DFT results

| formula | space group | system | experiment | theory | remark | result |
|---|---|---|---|---|---|---|
| B2 caesium iodide | - | (110) surface, t_film = 15.9 Å | bulk CsI (Pm-3m): band gap = 6.2 eV | PBE0@PBE | - | calculated band gap 5.2 eV |
| cubic Au3Li | Pm-3m, cubic | (111) surface, t_film = 4.6 Å | - | r2SCAN+D3(BJ) | doubtful: it includes the strain energy of another functional's geometry | surface energy 1.1 J/m² |
| 2H-carborundum | P6_3mc, hexagonal | neutral missing silicon atom (v_Si), 36-atom supercell at +1.5% equibiaxial strain parallel to (0001), C-rich growth conditions | - | SevenNet-0 (machine-learned potential) | - | formation energy 7.1 eV |
| trigonal Pb3BrI5 | P3m1, trigonal | tellurium at the iodine position (Te_I) (site 1 of 5), 1/20 substitution | - | SevenNet-0 (machine-learned potential) | doubtful: it includes the strain energy of another functional's geometry | substitution energy 1.2 eV |
| YGa3 | P63/mmc | (0001) surface, 4.5 Å film | - | DFT-PBEsol | - | mean distance to the nearest neighbour 2.702 Å; distance between the film's outermost nuclei 2.378 Å; shortest distance between two atoms 2.645 Å |
| chalcopyrite magnesium silicon nitride | - | (110) surface, t_film = 9.8 Å | - | PBE+D3(BJ) | - | electron affinity 2.6 eV |
| Ga6Te3SeS2 | - | sheet | - | DFT-HSE06 | doubtful: it includes the strain energy of another functional's geometry | energy of mixing from Ga2TeSe and Ga2TeS as such sheets -1.845 meV/atom |
| Si3H | - | sheet, F substitution at the outermost H sites | - | HSE06@PBE | - | calculated band gap 1.3 eV |